First-principles data

1. KOsOBr4 (C2/m), sheet, 2 layers: HSE06+D3(BJ) (remark: doubtful) work function φ 6.74 eV
2. Na<sub>2</sub>Li<sub>2</sub>ZrSO<sub>3</sub> (Cm): MACE-MPA-0+D3(BJ) (machine-learned potential) bulk modulus B 56 GPa
3. Pd<sub>6</sub>CuGa (P4/mmm), neutral Pd-on-Ga antisite defect (Pd<sub>Ga</sub>), 32-atom cell, μ<sub>i</sub> = μ<sub>i</sub>(pure element): r²SCAN+rVV10 formation energy 1.48 eV
4. InAl3GaSb5 (Cm): r²SCAN+D4 (remark: doubtful: it includes the strain energy of another functional's geometry) energy of mixing ΔE<sub>mix</sub> (reference states: InAl<sub>4</sub>Sb<sub>5</sub> and InGa<sub>4</sub>Sb<sub>5</sub>, both in space group Imm2) 1.486 meV per atom
5. YScAsTe (R3m): r²SCAN+D3(BJ)-ATM average volume per atom 24.6 A^3/atom
6. ordered PbSe<sub>0.5</sub>Te<sub>0.5</sub> (C2/m), Al replacing Pb (Al<sub>Pb</sub>) (site 2 of 2), 1 of 18 replaced: HSE (remark: doubtful: the cells may differ in a second way, such as a distortion that only some of them made, so their differences needn't come from the stated change) calculated maximum gap around the Fermi energy 1.159 eV; vs experiment: undoped PbSe0.5Te0.5 (alloy, Fm-3m): band gap 0.3 eV (300 K, optical gap)
7. WMo<sub>2</sub>Si<sub>6</sub> (Fmmm), (001) face, film thickness 6.8 Å: r²SCAN calculated electronic band gap 0.00 eV
8. ordered Rb<sub>0.5</sub>Cs<sub>0.5</sub>Au<sub>2</sub>As<sub>0.5</sub>P<sub>0.5</sub> (F222): r²SCAN average volume per atom 33.7 A^3/atom